Within MACE-MPA-0 (machine-learned potential), a Ga-for-Fe substitution in tetragonal LaFeCN in P4/nmm (1 in every 8 substituted) is found to have a substitution energy of 0.83 eV.
Within DFT (PBEsol), a neutral Ru-on-Co antisite in cubic magnesium ruthenium cobalt silicide MgRuCoSi in F$\bar{4}$3m (32-atom cell, μ$_i$ = μ$_i$(pure element)) is found to have a defect formation energy of 0.20 eV.
An Ir-for-Rh substitution (next to 12 Rh) in tetragonal intermetallic Rh$_3$Pd in P4/mmm (1 in every 24 substituted) was studied in DFT (LDA) (remark: doubtful: it includes the strain energy of another functional's geometry), where its substitution energy equals -0.19 eV.
An In-for-Pd substitution in cubic intermetallic Ti$_6$PdAu in Pm$\bar{3}$ (1 in every 4 substituted) was studied in DFT (PBEsol), where its substitution energy equals 0.55 eV.
Within BEEF-vdW, a Sn-for-Sb substitution (site 2 of 3) in triclinic BiSb$_3$Se$_4$Te$_2$ in P1 (1 in every 9 substituted) is found to have a substitution energy of -0.07 eV.
Within r2SCAN+D3(BJ)-ATM, α-V$_2$O$_5$ in Pmmn is found to have a volume of 12.5 Å³/atom. Experiment gives it a volume of 12.65 Å³/atom (diffraction).
a (10$\bar{1}$0)-oriented rhombohedral intermetallic CaPd$_2$NiGa$_4$ surface in R$\bar{3}$m (4.8 Å thick) was studied in HISS, where its density of states within about 0.2 eV of the Fermi level equals 0.392 states/eV per atom.
The (100) surface of Mg5Se4Te in I-4m2 (4.3 Å film) was studied in hybrid DFT (HSE06), where its surface energy equals 0.38 J/m2.
Within DFT (r2SCAN), monoclinic strontium copper nickel fluoride SrCuNiF$_6$ in C2 is found to have a largest spin moment on one atom of 1.756 μB.
a (100)-oriented tetragonal TlHBr$_2$ surface in I4/mcm (3.7 Å thick) was studied in HISS (remark: doubtful: it includes the strain energy of another functional's geometry), where its surface energy equals 0.12 J/m2.
The (100) surface of InB4Sb5 in Imm2 (3.7 Å film) was studied in hybrid DFT (HSE06) (remark: doubtful: this k-mesh is coarse for a metal), where its electron affinity equals 3.77 eV.
CuAl2O4 in I41/amd was studied in DFT (PBEsol), where its lattice constant a equals 5.713 Å and its lattice constant c equals 8.079 Å.
A neutral Ge vacancy (site 2 of 7) in rhombohedral Ge$_7$Si$_4$C$_3$ in R3m (cell size N$_{atoms}$ = 42) was studied in BEEF-vdW, where its density of states within about 0.4 eV of the Fermi level equals 0.132 states/eV per atom.
tetragonal Tl$_2$TiFCl$_4$ in P4/mmm was studied in DFT (r2SCAN), where its largest spin moment on one atom equals 0.740 μB.
a (110)-oriented orthorhombic barium magnesium hydride BaMgH$_4$ surface in Cmcm (7.9 Å thick) was studied in HISS, where its ionization energy equals 4.29 eV.
Within hybrid DFT (HSE06), a neutral Te-on-Sb antisite (next to 2 Se and 4 Te) in a sheet of Sb$_2$SeTe$_2$ (cell size N$_{atoms}$ = 20) (remark: doubtful: a missing or small moment may come from starting with too little spin, or none) is found to have a calculated widest gap near the Fermi level of 0.493 eV, a net spin moment of the cell of 0.000 μB and a largest spin moment on one atom of 0.000 μB.